Computed values

Formula	Symmetry	System	Functional	Remark	Result	lab value
ordered SnS₁.₂₅Te₀.₇₅	#8	substitutional aluminum on the tin site (site 4 of 4), 12.5% Al-doped	PBE+D3(BJ)	-	a 25.42 Å; lattice constant b 3.711 Å; lattice parameter c 6.578 Å; ⟨d_NN⟩ (dopant site, 6-fold coordination) 2.543 Å; change in average atomic volume -2.004 %	-
(110)-oriented VNbN₂ surface	#36	3.9-Å-thick slab	r2SCAN+SOC	-	mean density of states in a window of roughly ±0.2 eV centred on E_F 0.805 states/eV per atom	-
HfO2	P42/nmc	(100) surface, 5.3 Å film	DFT (PBEsol)	-	surface energy per unit area 1.91 J m-2	-
CsRbPt₃S₄	#42	-	PET-OMat-S (machine-learned potential)	-	shear modulus (VRH average) 6.88 GPa; E_Hill 18.47 GPa; highest Γ-point phonon frequency of the simulation cell 368.2 1/cm; formation energy referenced to the Fmmm phases of Cs₂Pt₃S₄ and Rb₂Pt₃S₄ 1.524 meV/atom; ν (Hill average) 0.342; polycrystalline P-wave velocity 2.148 km s⁻¹	-
(101̄0)-oriented wurtzite GaN surface	#186	5.5-Å-thick slab	DFT (r2SCAN)	doubtful: it includes the strain energy of another functional's geometry	surface energy per unit area 1.92 J m-2	-
ZrSiC₂	#156	substitutional nitrogen on the carbon site (site 2 of 6), on 1 of 24 sublattice sites	PET-OMat-S (machine-learned potential)	-	energy of substitution -1.51 eV	-
Zn5S2Se2Te	Imm2	(100) surface, 8.0 Å film	optB88-vdW	-	ionisation energy 5.40 eV	-
CuPt-ordered GaAs₀.₅Sb₀.₅	#160	substitutional tin on the gallium site (next to 1 As and 3 Sb), on 1 of 14 sublattice sites	DFT-LDA	-	mean density of states in a window of roughly ±0.4 eV centred on E_F 0.118 states/eV per atom	-
(001)-oriented Cu₂As surface	#129	17.8-Å-thick slab	PBEsol+D3(BJ)	-	mean density of states in a window of roughly ±0.2 eV centred on E_F 0.412 states/eV per atom	-
ordered W₀.₅Mo₀.₅Te₂	#11	substitutional antimony on the tellurium site (site 4 of 4), 12.5% Sb-doped	PBE+D3(BJ)	-	mean density of states in a window of roughly ±0.4 eV centred on E_F 0.338 states/eV per atom	-
Al4Hf3C6	R-3m	Sn substituting for Al (site 1 of 2), 25% Sn	DFT (PBEsol)	-	mean density of states in a window of roughly ±0.4 eV centred on E_F 0.082 states/eV per atom	-
ScFeGe	#157	substitutional ruthenium on the iron site, on 1 of 9 sublattice sites	DFT (PBE)	-	a 6.542 Å; lattice parameter c 3.931 Å; ⟨d_NN⟩ (dopant site, 6-fold coordination) 2.627 Å; change in average atomic volume 0.766 %	-
(010)-oriented ordered Ga₀.₅Al₀.₅Sb surface	#8	5.6-Å-thick slab	DFT (PBE)	-	nearest-neighbor distance averaged over all atoms 2.868 Å; geometric slab thickness excluding atomic radii 3.545 Å; minimum atomic pair distance r_min 2.803 Å	-
(110)-oriented PdFe₃ surface	#225	8.3-Å-thick slab	DFT (PBEsol)	-	work function 4.84 eV	-
ordered Mg₃Sb₀.₅P₀.₅As	#42	-	r2SCAN+D3(BJ)	doubtful	harmonic mean of the directional hole effective masses 0.641 m_0	-
GdPtBi	F-43m	Sb substituting for Bi, 1 in 8	DFT (PBE)	-	total spin moment m_s of the cell 55.97 μ_B; highest spin magnetic moment among all atomic sites 6.803 μ_B	-
ordered Sn₀.₇₅Ge₀.₂₅C	-	nanosheet	hybrid DFT (HSE06)	-	computed electronic band gap 2.22 eV	-
Pb6S5Se	P-3m1	(10-10) surface, 7.3 Å film	HSE06@PBE	-	electron affinity (EA) 3.99 eV	-
Hf3Rh3Si2Ge	P-6	-	DFT (r2SCAN)	doubtful: the cell and its end members may not have kept one structure	formation energy referenced to the P6̄2m phases of HfRhGe and HfRhSi -9.012 meV/atom	-
(0001)-oriented hexagonal PrH₃O₃ surface	-	3.7-Å-thick slab	DFT (PBE)	-	highest spin magnetic moment among all atomic sites 1.896 μ_B	-
(112̄0)-oriented In₂AlNSb₂ surface	#156	6.2-Å-thick slab	DFT (PBEsol)	-	ionisation energy 4.78 eV	-
CdSiO₃	#8	-	MACE-MPA-0 (machine-learned potential)	-	atomic volume 11.7 A^3/atom	CdSiO3 (P21/c): volume 12.62 Å³/atom (293 K, diffraction)
(0001)-oriented C40 HfSn₂ surface	-	12.6-Å-thick slab	DFT (PBEsol)	-	work function 4.06 eV	-
(010)-oriented W₂Mo surface	#69	11.3-Å-thick slab	DFT (PBE)	-	work function 4.67 eV	-
NiPt	-	(110)-oriented slab, slab thickness ca. 8 Å, Miller indices {100} in the underlying cubic lattice, Au substitution at the outermost Pt positions	DFT (PBEsol)	-	work function 5.24 eV	-
Ga4AlIn3P8	Pm	-	DFT (PBEsol)	-	atomic volume 22.0 A^3/atom	-
(001)-oriented α-cristobalite SiO₂ surface	-	8.9-Å-thick slab	DFT (r2SCAN)	-	electron affinity (EA) 4.30 eV	SiO2 (amorphous): electron affinity 0.9 eV (300 K, approximate)
WRuSi	#189	-	DFT (PBE)	-	atomic volume 14.2 A^3/atom	-
MgSnSi₂O₆	#15	-	DFT (PBEsol)	-	ΔH_f -2.56 eV/atom	-
β-brass (CuZn)	-	substitutional niobium on the zinc site, on 1 of 16 sublattice sites	DFT (PBEsol)	-	a 2.931 Å; ⟨d_NN⟩ (dopant site, 8-fold coordination) 2.605 Å; change in average atomic volume 1.947 %	-
(101̄1)-oriented GaAlO₃ surface	#148	8.1-Å-thick slab	optB88-vdW	doubtful: it includes the strain energy of another functional's geometry	surface energy per unit area 2.12 J m-2	-
Ce₂Ni₅Cu₅	#38	-	DFT (PBE)	-	net magnetization 0.02 μB/atom	-